Au$_{2}$PTe$_{3}$I$_{2}$ [Pm, no. 6], -2% isotropic strain within the (001) plane | GGA-PBE | volume per atom: 30 Å³ per atom
ordered Ta$_{0.5}$Nb$_{0.5}$N [Pmc2$_{1}$, no. 26] | GGA-PBE | volume per atom: 13 Å³ per atom
TaWSe2Te2 [P3m1] | PBE+D3(BJ) | volume per atom: 22 Å³ per atom
Pd$_{3}$NiGe$_{4}$ [Pm, no. 6], at p = 7.5 GPa | GGA-PBEsol | volume per atom: 15 Å³ per atom
FeCoZnSi [F$\bar{4}$3m, no. 216], at p = 9 GPa | BLYP | volume per atom: 12 Å³ per atom
Rh2Ni3Al10 [P4/mmm], +1.5% biaxial strain in the (001) plane | GGA-PBE | volume per atom: 16 Å³ per atom
Cd$_{3}$InPAs$_{2}$ [P$\bar{6}$m2, no. 187] | GGA-PBE | volume per atom: 26 Å³ per atom
RuCoNiSi$_{6}$ [P3m1, no. 156], at p = 1.5 GPa | GGA-PBEsol | volume per atom: 13 Å³ per atom
arsenous iodide [R$\bar{3}$, no. 148], at p = 2 GPa | rev-vdW-DF2 | volume per atom: 33 Å³ per atom; vs measured: AsI3 (R-3) at ambient pressure: volume = 40.19 Å³/atom (diffraction)
indium gallium zinc oxide [R3m, no. 160], -1% isotropic strain within the (0001) plane | GGA-PBE | volume per atom: 12 Å³ per atom
SrPbNb2O6 [P4/mmm], +3% biaxial strain in the (001) plane | optB86b-vdW | volume per atom: 14 Å³ per atom
rock-salt RbBr [Fm-3m] | PBE+D4 | volume per atom: 42 Å³ per atom; vs measured: volume = 40.65 Å³/atom (diffraction)